Calculated properties

DFT-r2SCAN gives RbHoS₂O₈ (space group P3̄m1, #164) a density of 3.59 g/cm³ and an energy above competing phases of 21 meV/atom. DFT-r2SCAN gives NbTcB (space group P-62m) a volume of 12 Å³/atom. DFT-PBE gives CaAlGe (space group P-6m2) a net moment of 0.0 μB/atom. r2SCAN+rVV10 gives Th₂AcPS₄ (space group I4/mcm, #140) a net moment of 0.0 μB/atom. DFT-PBE predicts that Ti₂GdB₆ (space group Pmma, #51) has a shear modulus of 192 GPa and a Young's modulus of 440 GPa. DFT-r2SCAN predicts that BaMn2GeAs (space group I4mm) has a net moment of 0.0 μB/atom. DD-RSH-CAM with spin-orbit coupling gives HgRb₂SiS₄ (space group I4̄2m, #121) a calculated excess of the least direct gap over the band gap by DD-RSH-CAM of 0.19 eV. DFT-r2SCAN predicts that SnSrLi₂ (space group Fm3̄m, #225) has a net moment of 0.0 μB/atom. DFT-r2SCAN gives chromium(II,III) fluoride (space group C2/c, #15) a largest atomic moment of 2.79 μB, a magnetisation of 0.98 T, a size of the spin polarisation at Fermi level of 100 % and a lead of parallel spins over the best other order of 4 meV per magnetic atom. Experimentally, it has an ordered moment of 3.59 μB (for Cr, 2 K, neutron powder diffraction). r2SCAN+U predicts that Ca4MnO5 (space group Cm) has a largest atomic moment of 3.80 μB, a magnetisation of 0.00 T and a lead of parallel spins over the best other order of -93 meV per magnetic atom. DFT-r2SCAN predicts that CoAlB₂O₆ (space group R3̄, #148) has an energy of formation of -2.4 eV/atom. DFT-r2SCAN predicts that Co₇Y₂ (space group R3̄m, #166) has a net moment of 1.1 μB/atom. In the lab, Co7Y2 (phase not stated) shows a saturation moment per atom of 0.822 μB. r2SCAN+U predicts that NiV(BO3)2 (space group R-3) has a calculated band gap of 1.3 eV. DFT-PBE gives Au₇Rb₂As₄ (space group C2, #5) a net moment of 0.0 μB/atom. DFT-HSE06 gives Ba₂Li₃Sb₄ (space group Ibam, #72) a calculated band gap of 0.0 eV. r2SCAN+U predicts that CoCsCl₄ (space group I4₁/a, #88) has an energy of formation of -1.3 eV/atom. r2SCAN+U predicts that potassium nonachlorodimolybdate(III) (space group R3, #146) has a net moment of 0.0 μB/atom. r2SCAN+U predicts that Fe₂CaGeO₆ (space group C2, #5) has a density of 4.46 g/cm³. DFT-r2SCAN predicts that Rh₂UGe₂ (space group P4/nmm, #129) (spin polarization neglected) has an energy of formation of -0.5 eV/atom. r2SCAN+rVV10 predicts that CsBaCl3 (space group Pnma) has a volume of 34 Å³/atom. DFT-r2SCAN gives TaU₂C₃ (space group R3̄m, #166) a density of 14.32 g/cm³, a cohesive energy of 7.44 eV/atom and a states at Fermi level of 0.857 per eV per atom. DFT-r2SCAN predicts that NbKSe₂ (space group P6₃/mmc, #194) (remark: the crystal is unstable) has an energy to give off solid Se of 1.74 eV per Se atom. PBEsol+DMFT at 600 K predicts that Co₂Ba₃O₆ (space group I4/mmm, #139) (double counting: following, kelvin: 600) has a magnetic ions' share of the states at the poorer edge of that gap of 73 %. DFT-r2SCAN gives WIrPt (space group Pnma) an energy of formation of -0.3 eV/atom.